Computed values

## NaMnH4 (Cmmm)
PBEsol results
mass density: 2.285 g/cm^3
mean nearest-neighbour distance: 1.737 Å
lattice parameter along the a axis: 6.468 Å
b lattice parameter: 6.772 Å
unit cell dimension c: 2.719 Å
average H-site bond length (first coordination sphere): 1.691 Å

## orthorhombic HfTiNbN3 (Cmcm)
PBEsol results
mass density: 9.564 g/cm^3
mean nearest-neighbour distance: 2.157 Å
lattice parameter along the a axis: 4.370 Å
b lattice parameter: 13.12 Å
unit cell dimension c: 4.375 Å

## orthorhombic AlB3P4 (Imm2)
PBE+D3(BJ) results
mass density: 2.276 g/cm^3
mean nearest-neighbour distance: 1.912 Å
lattice parameter along the a axis: 3.342 Å
b lattice parameter: 13.39 Å
unit cell dimension c: 5.976 Å
average P-site bond length (first coordination sphere): 1.914 Å

## hexagonal CO2 (P6_222)
PBEsol results
mass density: 3.009 g/cm^3
mean nearest-neighbour distance: 1.389 Å
lattice parameter along the a axis: 4.258 Å
unit cell dimension c: 4.640 Å
shortest C–X distance (X any atom): 1.389 Å
expt.: CO2 (cubic, Pa-3): density = 1.56 g/cm³ (194 K)

## hexagonal CaGa2 (P6/mmm)
PBEsol results
mass density: 4.625 g/cm^3
mean nearest-neighbour distance: 2.725 Å

## orthorhombic Sc3AlN4 (Cmmm)
PBE results
mass density: 4.192 g/cm^3
mean nearest-neighbour distance: 2.185 Å
lattice parameter along the a axis: 6.226 Å
b lattice parameter: 8.877 Å
unit cell dimension c: 3.123 Å
avg. NN distance at the Al site (6 neighbors): 2.162 Å

## tetragonal HfV4N5 (I4/m)
r2SCAN results
mass density: 7.981 g/cm^3
mean nearest-neighbour distance: 1.988 Å
lattice parameter along the a axis: 6.740 Å
unit cell dimension c: 4.142 Å
avg. NN distance at the V site (6 neighbors): 2.118 Å

## monoclinic Zn3Sb2O8 (C2/c)
PBE results
mass density: 4.555 g/cm^3
mean nearest-neighbour distance: 1.908 Å
lattice parameter along the a axis: 8.931 Å
b lattice parameter: 6.233 Å
unit cell dimension c: 15.30 Å
angle between the a and c axes of the conventional cell: 103.7 °

## orthorhombic ScTaCdAs (Pmmn)
r2SCAN results
mass density: 8.311 g/cm^3
mean nearest-neighbour distance: 2.618 Å
lattice parameter along the a axis: 3.498 Å
b lattice parameter: 5.484 Å
unit cell dimension c: 8.607 Å
avg. NN distance at the Cd site (6 neighbors): 2.928 Å

## cubic perovskite SrVO3
PBE results
mass density: 5.387 g/cm^3
mean nearest-neighbour distance: 2.090 Å
lattice parameter along the a axis: 3.860 Å
avg. NN distance at the V site (6 neighbors): 1.930 Å
expt.: a = 3.841 Å (perovskite, powder diffraction)

## monoclinic AuAsP2O7 (C2)
PBEsol results
mass density: 5.285 g/cm^3
mean nearest-neighbour distance: 1.642 Å
lattice parameter along the a axis: 6.697 Å
b lattice parameter: 9.547 Å
unit cell dimension c: 4.492 Å
angle between the a and c axes of the conventional cell: 102.7 °

## orthorhombic RuAuAg2 (Pmm2)
PBE results
mass density: 12.74 g/cm^3
mean nearest-neighbour distance: 2.733 Å
lattice parameter along the a axis: 2.733 Å
b lattice parameter: 4.811 Å
unit cell dimension c: 5.093 Å
avg. NN distance at the Ru site (12 neighbors): 2.870 Å

## monoclinic Tl2Ga2S3Se (Pm)
PBE results
mass density: 5.940 g/cm^3
mean nearest-neighbour distance: 2.501 Å
lattice parameter along the a axis: 4.966 Å
b lattice parameter: 3.928 Å
unit cell dimension c: 10.37 Å
angle between the a and c axes of the conventional cell: 90.67 °

## rhombohedral LuYAl2O6 (R32)
PBE results
mass density: 6.734 g/cm^3
mean nearest-neighbour distance: 1.964 Å
lattice parameter along the a axis: 5.279 Å
unit cell dimension c: 12.68 Å
avg. NN distance at the Lu site (3 neighbors): 2.183 Å

## monoclinic AlBi2FeO6 (C2/m)
PBEsol results
mass density: 9.005 g/cm^3
mean nearest-neighbour distance: 1.968 Å
lattice parameter along the a axis: 5.466 Å
b lattice parameter: 5.305 Å
unit cell dimension c: 7.591 Å
angle between the a and c axes of the conventional cell: 90.32 °

## SiC (Pmma)
PBE results
mass density: 3.072 g/cm^3
mean nearest-neighbour distance: 1.760 Å
lattice parameter along the a axis: 2.574 Å
b lattice parameter: 3.406 Å
unit cell dimension c: 4.944 Å
avg. NN distance at the C site (4 neighbors): 1.760 Å
expt.: SiC (4-layer polytype, P63mc): density = 3.18 g/cm³ (ceramic, sintered, mixed 4H/6H, powder with 0.38 wt% O)

## MgAg4Sn (F-43m)
PBE results
mass density: 7.888 g/cm^3
mean nearest-neighbour distance: 2.930 Å
lattice parameter along the a axis: 7.850 Å
avg. NN distance at the Ag site (6 neighbors): 2.775 Å

## GeO2 (C2/c)
PBE results
mass density: 3.486 g/cm^3
lattice parameter along the a axis: 9.251 Å
b lattice parameter: 5.064 Å
unit cell dimension c: 9.287 Å
angle between the a and c axes of the conventional cell: 113.6 °
expt.: GeO2 (phase not stated): density = 4.228 g/cm³ (298 K)

## 4H-ZnS (P63mc), started as P63mc
PBE results
mass density: 4.006 g/cm^3
mean nearest-neighbour distance: 2.358 Å
lattice parameter along the a axis: 3.848 Å
unit cell dimension c: 12.60 Å
shortest Zn–X distance (X any atom): 2.357 Å
expt.: a = 3.81, c = 12.46 Å (4H); ZnS (wurtzite, P63mc): density = 4.03 g/cm³

## orthorhombic PdAgSn8 (C222)
PBEsol results
mass density: 7.981 g/cm^3
mean nearest-neighbour distance: 2.792 Å
lattice parameter along the a axis: 6.473 Å
b lattice parameter: 11.52 Å
unit cell dimension c: 6.496 Å
avg. NN distance at the Ag site (8 neighbors): 2.879 Å

## In2GaSbAs2 (P3m1)
PBEsol results
mass density: 5.555 g/cm^3
mean nearest-neighbour distance: 2.585 Å
lattice parameter along the a axis: 4.308 Å
unit cell dimension c: 10.62 Å
avg. NN distance at the Sb site (4 neighbors): 2.757 Å

## Mg3As2 (Pn-3m)
PBE results
mass density: 3.081 g/cm^3
mean nearest-neighbour distance: 2.691 Å
lattice parameter along the a axis: 6.215 Å
avg. NN distance at the As site (6 neighbors): 2.691 Å
expt.: a = 6.1 Å (diffraction); Mg3As2 (phase not stated): density = 3.148 g/cm³ (298 K, cubic)

## VSbCl (P3m1)
PBE+D3(BJ) results
remark: not the ground state
mass density: 5.623 g/cm^3
mean nearest-neighbour distance: 2.510 Å
lattice parameter along the a axis: 3.199 Å
unit cell dimension c: 6.937 Å
avg. NN distance at the V site (3 neighbors): 2.367 Å

## hexagonal MnRuAs (P-62m)
PBEsol results
mass density: 8.973 g/cm^3
mean nearest-neighbour distance: 2.493 Å
lattice parameter along the a axis: 6.454 Å
unit cell dimension c: 3.554 Å
avg. NN distance at the Mn site (15 neighbors): 2.934 Å
expt.: a = 6.516, c = 3.614 Å (diffraction)